mBJ gives Ga₂InN₃ in I4̄m2, tetragonal a computed smallest direct gap of 1.781 eV. GW (G₀W₀@PBEsol) predicts that B1 KF has a computed smallest direct gap of 9.871 eV. In the lab, it shows an optical gap of 9.8 eV (lowest absorption peak). DFT (PBE) predicts that Al₂ScN₃ in P3m1, trigonal has a computed smallest direct gap of 3.074 eV. HSE06@PBE predicts that wurtzite ZnO in P63mc (+1.2% biaxial strain in the (0001) plane) has a computed smallest direct gap of 2.565 eV. In experiments on unstrained ZnO (wurtzite, P63mc), the band gap is 3.4 eV (300 K). DFT (PBEsol) predicts that BN in F-43m (+1% biaxial strain in the (001) plane) has a computed smallest direct gap of 8.625 eV. Experiment gives BN (hexagonal (h-BN), P63/mmc) a smallest direct gap of 6.45 eV (film, doped, 300 K, photocurrent excitation spectroscopy). DFT (PBE) gives zinc-blende AlAs in F-43m (+2.25% uniaxial strain along [111], other dimensions held) a computed smallest direct gap of 1.524 eV. Measurements on unstrained AlAs (cubic, F-43m) find a smallest direct gap of 2.95 eV. HSE06@PBE predicts that vacancy-ordered double perovskite Rb2SnCl6 in Fm-3m has a computed smallest direct gap of 3.872 eV. As measured, it has an optical gap of 4.42 eV (powder, diffuse reflectance). PW91 predicts that InP ((111)-plane biaxial strain: +2%) has a computed smallest direct gap of 0.185 eV. When unstrained InP (F-43m) is measured, the band gap is 1.34 eV (298 K). HSE06@PBE predicts that hexagonal Na₃Sb has a computed smallest direct gap of 1.019 eV. Measurements on it find a band gap of 1.1 eV (hexagonal, Na3As type, n-type). HSEsol predicts that rock-salt BaTe in Fm-3m (-1% biaxial strain in the (001) plane) has a computed smallest direct gap of 2.536 eV. GW (G₀W₀@PBE) gives wurtzite AlN in P63mc (+2% biaxial strain in the (0001) plane, other dimensions held) a computed smallest direct gap of 5.255 eV. Measurements on unstrained AlN (wurtzite, P63mc) find a band gap of 6.1 eV (0 K). HSE06 hybrid DFT predicts that cubic perovskite CaNaF₃ has a computed smallest direct gap of 7.245 eV. SCAN predicts that In₂BP₃ in I4̄m2, tetragonal has a computed smallest direct gap of 0.579 eV. GW (G₀W₀@PBE) gives perovskite KMgF3 in Pm-3m (+2.4% biaxial strain in the (001) plane, other dimensions held) a computed smallest direct gap of 11.33 eV. GLLB-SC gives IrF₃ in R3̄c, rhombohedral a computed smallest direct gap of 2.402 eV. PBE+D3 gives Na₂Se in Fm3̄m, cubic (in the Na₂S lattice) a computed smallest direct gap of 2.542 eV. PBE+D3 gives dolomite-type MgCdC₂O₆ a computed smallest direct gap of 4.351 eV. DFT (PBE) predicts that GaInN₂ in R3̄m, rhombohedral (+1% uniaxial strain parallel to [0001]) has a computed smallest direct gap of 0.671 eV. Experimentally, In0.5Ga0.5N (alloy, wurtzite, P63mc) has a band gap of 1.75 eV (film, 295 K, optical absorption). HSE06+D3(BJ) gives InN (pressure: 20 GPa) a computed smallest direct gap of 1.197 eV. In experiments on InN (P63mc) at ambient pressure, the band gap is 0.7 eV (photoluminescence). HSE06@PBE gives NaCl a computed smallest direct gap of 6.460 eV. In experiments on it, the band gap is 8.75 eV (at an uncertain temperature). revTPSS predicts that trigonal Mg₃Sb₂ (pressure: 2 GPa) has a computed smallest direct gap of 1.332 eV. GLLB-SC predicts that rocksalt BaS has a computed smallest direct gap of 4.445 eV. When it is measured, the smallest direct gap is 3.94 eV (NaCl type, single crystal, 2 K, direct gap at X point). RPBE gives AlBN2 in P3m1 a computed smallest direct gap of 4.764 eV. DFT (PBEsol) predicts that ZnMgSSe in P3m1, trigonal (pressure: 1.5 GPa) has a computed smallest direct gap of 1.696 eV.